Simulation summary

A neutral vacancy on the hafnium sublattice in rock-salt HfN (supercell of 32 atoms) was studied in r2SCAN, where its DOS near EF (about ±0.4 eV) equals 0.276 states/eV per atom.
Within PBE, a neutral Ge vacancy (site 1 of 4) in SnSi4CGe4 [Cm] (30-atom cell) is found to have an average outward displacement of the defect's nearest neighbors of -0.390 angstrom and a maximum host-atom displacement of 0.635 angstrom.
Within SevenNet-0 (machine-learned potential), the (11-20) ordered Ga0.5Al0.5As0.5Sb0.5 surface [P3m1] (4.2 Å thick film) is found to have a surface energy per unit area of 0.35 J m⁻².
Within r2SCAN, a (0001)-oriented film of Pt2Ga3 (thickness ≈ 10 Å, In substituted for the outermost Ga) is found to have a WF of 3.75 eV.
the (010) Cd2ZnS2Se surface [Imm2] (12.2 Å thick film) was studied in SCAN, where its calculated direct band gap equals 1.873 eV.
Within r2SCAN, a neutral vacancy on the nitrogen sublattice in ordered Sc0.75Al0.25N [P-43m] (32-atom supercell, elemental reference states) is found to have a formation energy of 4.40 eV.
A sheet of Bi3SbTe6 [Pm] (1 layer) was studied in HSE06@PBE, where its ionization energy equals 5.46 eV.
Within rVV10, a nanosheet of TiS2 [P63/mmc] (2L) is found to have an electron affinity (EA) of 6.19 eV.
P substituting for As (8-fold site) in RbCd4As3 [R-3m] (1 in 12) was studied in r2SCAN, where its DOS near EF (about ±0.4 eV) equals 0.047 states/eV per atom.
Within r2SCAN, ThRh2 [P63/mmc] is found to have a volume of 18.9 A^3/atom. In experiments on it, the volume is 18.09 Å³/atom (diffraction).
Within PBEsol, a neutral niobium-on-zirconium antisite in ZrNbN2 [P3m1] (supercell of 36 atoms) is found to have an average outward displacement of the defect's nearest neighbors of -0.031 angstrom and a maximum host-atom displacement of 0.034 angstrom.
Zn2Al5 [C2/m] was studied in LDA, where its DOS near EF (about ±0.4 eV) equals 0.383 states/eV per atom.
Within PBEsol, ordered Sc0.8Al0.2N [I4/m] is found to have an E_f of -1.88 eV atom⁻¹.
Within PBE, a nanosheet of Hf2TiS6 [C2/m] (2L) is found to have a directionally averaged hole effective mass (harmonic mean) of 0.221 m_0.
Within LAK, the (110) NbNO surface [I41md] (7.0 Å thick film) (remark: doubtful: it includes the strain energy of another functional's geometry) is found to have a surface energy per unit area of 1.55 J m⁻².
Within SevenNet-l3i5 (machine-learned potential), the (11-20) CaCuP surface [P63/mmc] (8.0 Å thick film) is found to have a surface energy per unit area of 0.97 J m⁻².
Within PBEsol, ordered LiMg0.25Hg0.75 [Im-3m] (remark: doubtful: it includes the strain energy of another functional's geometry) is found to have an E_mix (ref. LiHg and LiMg, both Pm-3m) of -16.70 meV/atom.
Within PBE+D3(BJ), Hf2TiSnS8 [Pm] (remark: doubtful: the gap is so narrow that the bands may be inverted) is found to have a directionally averaged hole effective mass (harmonic mean) of 0.629 m_0.
the (11-20) ferroelectric LiTaO3 surface (5.1 Å thick film) was studied in r²SCAN+D3(BJ), where its electron affinity (EA) equals 2.15 eV.
A substitutional nitrogen impurity at the oxygen site (site 2 of 3) in ordered Ba0.5Sr0.5HfO3 [Cmmm] (16.7% N doping) was studied in PBEsol (remark: doubtful), where its average bond length at the dopant site (2 nearest neighbors) equals 2.142 angstrom.
Within HSE06@PBE, α-quartz SiO2 is found to have a calculated direct band gap of 7.987 eV. When SiO2 (P42/mnm) is measured, the optical gap is 8.75 eV (single crystal, 290 K, optical absorption threshold).
Within LDA, a nanosheet of GeAsSe [Pnna] (2L) is found to have a cleavage energy Ecl of 0.26 J m⁻².
CdHgS2 [P-4m2] was studied in Stillinger-Weber (force field), where its polycrystalline shear modulus in the Voigt-Reuss-Hill approximation equals 32.34 GPa, its Young's modulus (Voigt–Reuss–Hill average) equals 83.16 GPa, its E_mix (ref. HgS and CdS, both F-43m) equals 0.052 meV/atom, its Poisson's ratio νH in the Hill approximation equals 0.286, its longitudinal wave speed cL in a polycrystal equals 4.148 km s⁻¹ and its S-wave velocity of the polycrystalline material equals 2.272 km s⁻¹.
the (001) Ti2NbN3 surface [I4/mmm] (12.8 Å thick film) was studied in PBE, where its DOS near EF (about ±0.2 eV) equals 0.461 states/eV per atom.